Computed values

HfWO4 (space group Cmmm, orthorhombic), +2.4% biaxial strain in the (001) plane by DFT-PBE -> lattice parameter along the a axis 6.988 Å, b lattice parameter 7.166 Å, cell parameter along the c axis 2.987 Å, ρ_calc 9.466 g/cm^3, average nearest-neighbour interatomic distance 2.062 Å, minimum first-shell coordination distance d_min of W 2.045 Å
Bi2S3 (space group C2/m, monoclinic) by PBE+D3(BJ) -> cell volume per atom 26 Å³ per atom; vs experiment: Bi2S3 (Pnma): volume 25.35 Å³/atom (diffraction)
FePtPdNi (space group P2/m), +4.5% uniaxial strain along [100] by DFT-PBEsol -> lattice parameter along the a axis 4.713 Å, b lattice parameter 2.650 Å, cell parameter along the c axis 4.531 Å, ρ_calc 12.93 g/cm^3, average nearest-neighbour interatomic distance 2.625 Å, minimum first-shell coordination distance d_min of Ni 2.625 Å
VTaCN (space group Pmm2, orthorhombic), +0.75% uniaxial strain along [100] by MACE-MPA-0 (machine-learned potential) -> energy difference ΔE with respect to the unstrained lattice 0.930 meV atom⁻¹, tension-positive uniaxial stress 3.978 GPa
ZrFe2O4 (space group Fd-3m, cubic) by DFT-PBE -> ρ_calc 5.266 g/cm^3, average nearest-neighbour interatomic distance 2.026 Å, lattice parameter along the a axis 8.765 Å, average of the 4 shortest interatomic distances from the Zr site 1.978 Å
CdBi4Te7 (space group P-3m1) by MACE-MPA-0 (machine-learned potential) (remark: doubtful: it includes the strain energy of another functional's geometry) -> E_form -0.3 eV atom⁻¹
AlVO2Se2 (space group P-6m2), on the lattice of GaVO2Se2 by PBE+D3(BJ) -> average nearest-neighbour interatomic distance 2.377 Å, average of the 12 shortest interatomic distances from the Al site 2.930 Å
ZrSi (space group Cmmm) by DFT-PBE -> density of electronic states g(E) within roughly 0.2 eV on either side of the Fermi level 0.456 states/eV per atom
GaAs, +3% biaxial strain in the (001) plane by optB88-vdW (remark: without LO-TO splitting) -> highest optical phonon frequency at Γ 242 cm-1; vs experiment: unstrained GaAs (F-43m): highest zone-centre phonon 269.1 cm⁻¹ (polycrystal, 295 K, micro-Raman)
bcc Fe (space group Im-3m, cubic) by DFT-PBEsol -> density of electronic states g(E) within roughly 0.2 eV on either side of the Fermi level 0.948 states/eV per atom, average Fermi velocity 4.158 10⁵ m/s, spin polarization around the Fermi energy 45.09 %, modulus of rigidity (Hill average) 98.95 GPa, E_Hill 257.8 GPa, elastic constant C11 313.6 GPa; vs experiment: shear modulus 82 GPa (polycrystal, electrolytic), Young's modulus 207 GPa (ingot iron), C11 234 GPa (bcc, single crystal, 298 K)
MoSSe, nanosheet, +1% biaxial strain in its plane by DFT-PBEsol -> calculated E_gap 1.6 eV
CsSnClI2 (space group Pmmm), +1% biaxial strain in the (001) plane, other dimensions held by DFT-PBEsol -> average nearest-neighbour interatomic distance 3.182 Å, minimum first-shell coordination distance d_min of Sn 2.744 Å, distance from Sn to its farthest first-shell neighbor 2.744 Å
Al2PAs (space group Cm, monoclinic) by DFT-PBEsol -> calculated E_gap 1.3 eV
LaPd2Si2 (space group I4/mmm), +0.75% biaxial strain in the (001) plane by DFT-PBE -> density of electronic states g(E) within roughly 0.2 eV on either side of the Fermi level 0.502 states/eV per atom, energy difference ΔE with respect to the unstrained lattice 0.923 meV atom⁻¹, mean biaxial stress (tension positive) 1.152 GPa
Na4Br3Cl (space group Pm-3m, cubic), at 1.5 GPa by BLYP -> m_e* 0.34 m₀
Cd2Hg2Cl3I5 (space group Pmm2), +3% biaxial strain in the (001) plane by HSE06@PBE -> calculated E_gap 2.0 eV